DFT results

| Compound | Space group | System | Functional | Remark | Result | experiment |
|---|---|---|---|---|---|---|
| Cd3Be2STe4 | Cm | +1.5% shear strain between [010] and [100] | PBEsol | doubtful | hole effective mass (harmonic mean over directions) 0.271 m₀ | - |
| AgZnSeH | R-3m | at the lattice parameters of NaZnSeH | HSE06 | - | computed minimum vertical band gap 2.369 eV | - |
| BeAg2SiTe3S | P1 | - | PBEsol | - | cell volume per atom 24.8 Å^3/atom | - |
| Mg3Y2CuAu | P1 | - | HSE06 | doubtful: it includes the strain energy of another functional's geometry | energy relative to the Amm2 ordering 0.747 meV per atom | - |
| C15 TiCr2 | - | under 4 GPa pressure | PBEsol | - | N(E) within ~0.2 eV of EF 0.538 states/eV per atom | - |
| Li2BaSnSTeSe2 | Cm | - | LDA | - | cell volume per atom 26.2 Å^3/atom | - |
| BeZnSi2As4 | C2 | - | PBEsol | - | cell volume per atom 20.1 Å^3/atom | - |
| Hg3PbS2Se2 | Cmm2 | - | PBEsol | - | threshold energy for strong absorption (10 per micrometer) 1.475 eV; reflectance R at λ = 589 nm 34.82 %; refractive index at 589 nm 3.345; refractive index at 193 nm 1.801; extinction coefficient at 193 nm 1.634 | - |
| Cs2HfClBr5 | I4mm | - | HSE06 | - | computed minimum vertical band gap 4.511 eV | - |
| HgZnTe2 | P3m1 | - | r2SCAN | - | median of the optical transition energies 3.586 eV | - |
| CdHg4Te5 | I-4 | - | vdW-DF2 | - | cell volume per atom 40.7 Å^3/atom | - |
| La3FeSn | P4mm | - | r2SCAN | - | N(E) within ~0.2 eV of EF 0.456 states/eV per atom | - |
| Ru7Mo3 | P-6m2 | - | PET-OMat-S (machine-learned potential) | - | bulk modulus K 270 GPa | - |
| cubic inverse perovskite Ca3GeO | - | under 3 GPa pressure | HSE06 | - | cell volume per atom 20.2 Å^3/atom | Ca3GeO (Pm-3m) at ambient pressure: volume 21.14 Å³/atom (diffraction) |
| Ta2W2Co | I4/mmm | - | PET-OMat-S (machine-learned potential) | not the ground state | bulk modulus K 234 GPa | - |
| UAu2 | P6/mmm | - | PET-OMat-S (machine-learned potential) | not the ground state | cell volume per atom 20.7 Å^3/atom | volume 20.31 Å³/atom (diffraction) |
| HfPdCu | I4mm | - | r2SCAN+D3(BJ)-ATM | - | N(E) within ~0.2 eV of EF 0.359 states/eV per atom; average band velocity magnitude at EF 5.348 10⁵ m/s | - |
| Ag5Te2Se | C2/c | - | r2SCAN | - | E_f -0.04 eV atom⁻¹ | - |
| Ge5SSe3Te | R3m | R3m-ordered, unlike-pair fraction 14% | r2SCAN | - | cell volume per atom 23.9 Å^3/atom | - |
| In3BN2As2 | Pmm2 | - | r2SCAN | - | N(E) within ~0.2 eV of EF 0.393 states/eV per atom | - |
| Zr4AuAsO2 | P-6m2 | - | MACE-MPA-0 (machine-learned potential) | - | c44 71.99 GPa; VRH Poisson's ratio 0.371; isotropic aggregate VP 5.189 km/s; shear sound speed (polycrystalline) 2.351 km/s; ΘD (elastic) 308.1 K | - |
| Sr4Ni3As | Pmm2 | - | r2SCAN | - | E_f -0.31 eV atom⁻¹ | - |
| InScPt2Ga2 | P-3m1 | under 2.5 GPa pressure | r2SCAN | - | volume strain εV -2.119 % | - |
| C4H6Se4 | P21/c | - | mTASK | - | N(E) within ~0.4 eV of EF 0.141 states/eV per atom | - |
| La2Ir3CuAl4 | P-4m2 | - | HSE06 | - | lowest zone-center optical phonon frequency (negative if imaginary) 51.36 cm-1 | - |
| Mn2P | I4/mcm | - | MACE-MPA-0 (machine-learned potential) | - | cell volume per atom 10.9 Å^3/atom | Mn2P (P-62m): volume 12.26 Å³/atom (diffraction) |
| Sr2Lu2O5 | P4/mmm | - | MS2 | doubtful: it includes the strain energy of another functional's geometry | E_f -3.18 eV atom⁻¹ | - |
| Y2ScInAs4 | I-4m2 | - | PET-MAD-S 1.6 (machine-learned potential) | - | E_f -1.27 eV atom⁻¹ | - |
| HfPd6Al | Amm2 | - | r2SCAN | - | cell volume per atom 15.2 Å^3/atom | - |
| BaLuTe2Cl | P4/mmm | - | PBEsol | - | c13 12.79 GPa; c33 109.4 GPa; c44 13.94 GPa; VRH Poisson's ratio 0.275; isotropic aggregate VP 3.535 km/s; shear sound speed (polycrystalline) 1.970 km/s | - |
| Cd2SiGeO6 | R-3 | R-3-ordered, unlike-pair fraction 0% | PBEsol | - | energy relative to the R3 ordering 11.17 meV per atom | - |
| Al5P3As2 | C2 | - | r2SCAN | - | a-axis length 12.41 Å; lattice constant b 5.553 Å; cell length c 8.777 Å; density 2.932 g/cc; mean distance to the closest neighbouring atom 2.388 Å; lattice parameter β (conventional cell) 135.0 ° | - |